At the DFT (r2SCAN) level, BaI2 (Fd-3m) shows a computed smallest direct gap of 4.38 eV.
At the hybrid DFT (HSE06) level, Mg2ZnN2 (P3m1) shows a computed smallest direct gap of 1.84 eV.
At the DFT (r2SCAN) level, tetragonal SmAgSb2 (samarium silver antimonide) (#129) shows a ρ_calc of 8.22 g cm⁻³, an energy above the convex hull of competing phases of -44 meV atom⁻¹ and a N(E_F) of 0.20 per eV per atom.
According to DFT (r2SCAN), rhombohedral La2TiVO6 (lanthanum titanium vanadium oxide) (#148) has a ρ_calc of 6.43 g cm⁻³, an energy above the convex hull of competing phases of 7 meV atom⁻¹ and a crystal binding energy relative to isolated atoms of 6.87 eV/atom.
At the r2SCAN+U level, triclinic CoF4 (cobalt fluoride) (#2) shows a formation energy of -1.6 eV/atom.
At the DFT (PBE) level, orthorhombic intermetallic La2CoNiZn2 (#26) shows a magnetization M of 0.0 μB/atom.
At the DFT (r2SCAN) level, tetragonal KBO2 (#122) shows a high-frequency dielectric constant ε_∞ (r2SCAN) of 2.93.
At the DFT (r2SCAN) level, the (100) surface plane of tetragonal Nb3Ru5B2 (niobium ruthenium boride) (#127) shows a surface formation energy of 3.0 J/m2.
According to DFT (r2SCAN), monoclinic CeZrAs4 (cerium zirconium arsenide) (#11) has a volume per atom of 21 Å3/atom.
At the DFT (r2SCAN) level, orthorhombic Y2ThS4 (yttrium thorium sulfide) (#65) shows a volume per atom of 25 Å3/atom.
According to DFT (r2SCAN), AgMnVO4 (Pc) has a formation energy of -1.9 eV/atom.
According to DFT (r2SCAN), orthorhombic K5Cu4O9 (potassium copper oxide) (#71) has a volume per atom of 18 Å3/atom.
According to DFT (r2SCAN), orthorhombic KPt3Ge2 (potassium platinum germanide) (#63) has a magnetization M of 0.0 μB/atom.
According to an independent-particle absorption spectrum (r2SCAN, shifted to HSE06's gap), scheelite SrWO4 (I41/a) (gap: HSE06, wavelength: 589, thickness: 500) has a computed energy of the absorption threshold above the fundamental gap of 0.16 eV, an index of refraction at 589 nm of 1.94 and a birefringence Δn at 589 nm of 0.033. Experimentally, it has a refractive index of 1.8618 (at 589 nm, in the basal plane).
According to r2SCAN+U, Li2MnSiO4 (Pm) has a ρ_calc of 3.13 g cm⁻³.
According to DFT (PBE), triclinic LiMn2F5 (lithium manganese fluoride) (#2) has a ρ_calc of 3.51 g cm⁻³, an energy above the convex hull of competing phases of 36 meV atom⁻¹ and a crystal binding energy relative to isolated atoms of 4.35 eV/atom.
According to r2SCAN+U+rVV10, orthorhombic WHI2 (#44) has a maximum local moment m_max of 1.01 Bohr magnetons, a μ_0M of 0.00 T and an energy change from FM to the most stable non-FM ordering of -413 meV per magnetic atom.
According to DFT (r2SCAN), rhombohedral LaWO3 (lanthanum tungsten oxide) (#167) has a magnetization M of 0.0 μB/atom.
According to DFT (r2SCAN), wurtsalt ZnZrN2 has a volume per atom of 12 Å3/atom.
At the r2SCAN+U level, monoclinic Na4FeO2Cl3 (#10) shows a magnetization M of 0.0 μB/atom.
At the vdW-DF3-opt2 level, irarsite (IrAsS) (#198) shows a ρ_calc of 10.08 g cm⁻³ and an energy above the convex hull of competing phases of -149 meV atom⁻¹. Experimentally, IrAsS (pyrite type, Pa-3) has a density of 10.23 g/cm³ (298 K, X-ray density).
At the a study of an altermagnet's splitting in HSE06 (with r2SCAN's k-mesh correction) level, monoclinic CuFeO(AsO4) (#15) (remark: from a coarse k-mesh) shows a HSE06-calculated average altermagnetic (AM) splitting of opposite-spin bands of 0.084 eV.
At the DFT (r2SCAN) level, orthorhombic Ca3Pt3CuAs4 (calcium platinum copper arsenide) (#47) shows a magnetization M of 0.0 μB/atom.
According to DFT (r2SCAN), rhombohedral CaNbN2 (calcium niobium nitride) (#166) has a ρ_calc of 5.53 g cm⁻³, an energy above the convex hull of competing phases of 14 meV atom⁻¹, a crystal binding energy relative to isolated atoms of 5.90 eV/atom and a N(E_F) of 0.41 per eV per atom.
At the GW (G₀W₀@r2SCAN) level, tetragonal CsBr2F (#123) shows a computed E_gap of 4.6 eV.
At the r2SCAN+U level, Mn2O3(OH) (P21) shows a current spin polarization P (maximized over direction) of 0.0 %, a maximum altermagnetic spin splitting of 0.00 eV, a mean altermagnetic spin-splitting energy ⟨ΔE⟩ of 0.000 eV and an energy of the lowest non-altermagnetic order relative to the lowest altermagnetic order of -83.1 meV per magnetic atom.
At the DFT (r2SCAN) level, BaNb7O9 (P4/mmm) shows a volume per atom of 13 Å3/atom. Experimentally, it has a volume of 12.86 Å³/atom (diffraction).
At the r2SCAN+rVV10 level, Tl2Cd3Se4 (Pmc21) shows a magnetization M of 0.0 μB/atom.
According to DFT (PBE), monoclinic Mg2NbN3 (magnesium niobium nitride) (#15) has a magnetization M of 0.0 μB/atom.
According to hybrid DFT (HSE06), trigonal RaThBr6 (radium thorium bromide) (#163) has a computed smallest direct gap of 5.51 eV.
At the r2SCAN+rVV10 level, CsZnGaAs2 (I-4m2) shows a magnetization M of 0.0 μB/atom.
At the r2SCAN+rVV10 level, monoclinic NH4FeS2 (#12) shows a computed E_gap of 1.3 eV.